DFT results

Calculations on trigonal Nb₂ZrTiN₄ (P3m1, No. 156) (in the unit cell of Hf₂ZrTiN₄) with GGA-PBEsol yield an electrical resistivity at 300 K of 47.7 micro-ohm cm.

With HISS, we obtain for TiRuCoGa (F-43m) a frequency of the lowest Γ-point optical mode (negative values denote imaginary frequencies) of 239.0 cm⁻¹.

Calculations on hexagonal Ca₂Rh₆GaSnGe₂ (P6̄m2, No. 187) with SevenNet-0 (machine-learned potential) yield a polycrystalline shear modulus in the Voigt-Reuss-Hill approximation of 40.58 GPa, a Hill-averaged Young's modulus of 110.6 GPa, an elastic modulus C11 of 166.5 GPa, an elastic modulus C12 of 101.7 GPa, an elastic modulus C13 of 116.6 GPa and an elastic modulus C33 of 238.2 GPa.

With HSE06, we obtain for tetragonal ZnY₂Sc (P4/mmm, No. 123) a mean density of states in a window of roughly ±0.2 eV centred on E_F of 1.168 states/eV per atom and an avg. Fermi velocity v_F of 2.121 10⁵ m/s.

With MS2, we obtain for cubic VRu₂Hg (Fm3̄m, No. 225) (10 GPa) a mean density of states in a window of roughly ±0.2 eV centred on E_F of 1.081 states/eV per atom and an avg. Fermi velocity v_F of 2.646 10⁵ m/s.

Calculations on tetragonal CdZnPb₂As₄ (I4̄, No. 82) (in the unit cell of CdZnPb₂Sb₄) with r²SCAN yield a mean density of states in a window of roughly ±0.2 eV centred on E_F of 0.106 states/eV per atom.

With GGA-PBEsol, we obtain for orthorhombic HfTi₂N (Cmmm, No. 65) a V/N of 14.5 Å³/atom.

Calculations on tetragonal SiS₂ (+1.6% biaxial (110) strain at constant perpendicular cell length) with r²SCAN yield a strain energy per atom of 2.539 meV atom⁻¹ and a mean biaxial stress (tension positive) of 1.209 GPa.

With HSE06, we obtain for Ta2Li (P21/m) (at 15 GPa) a mean density of states in a window of roughly ±0.2 eV centred on E_F of 0.617 states/eV per atom.

Calculations on monoclinic Sr₂LuWO₆ (C2/m, No. 12) (strained +4.5% in shear between [100] and [010]) with HSE12 yield a mean density of states in a window of roughly ±0.2 eV centred on E_F of 0.253 states/eV per atom, a strain energy per atom of 4.916 meV atom⁻¹ and a shearing stress (τ) of 1.704 GPa.

With HISS, we obtain for LaGdCo6B4 (P6/mmm) a magnetic moment per atom of 0.80 μB per atom.

With GGA-PBEsol, we obtain for SmIr2Ge2 (I4/mmm) a V/N of 17.8 Å³/atom.

Calculations on tetragonal La₂ZnGa₃Al₄ (P4̄m2, No. 115) with PET-OMAD-S (machine-learned potential) yield a V/N of 19.6 Å³/atom.

With LAK, we obtain for rhombohedral RbTlPb₂Cl₆ (R3, No. 146) (remark: doubtful: it includes the strain energy of another functional's geometry) a ΔE_f of -1.67 eV atom⁻¹.

With evGW0@r2SCAN, we obtain for Sr2Sb2O2S3 (C2/m) (-2.4% biaxial strain in the (001) plane) a theoretical band-gap energy of 1.97 eV. When unstrained Sr2Sb2O2S3 (P21/c) is measured, the band gap is 2.44 eV (powder, diffuse reflectance).

Calculations on 2H-Ag with SCC-DFTB (tight binding) yield a frequency of the lowest Γ-point optical mode (negative values denote imaginary frequencies) of 39.58 cm⁻¹.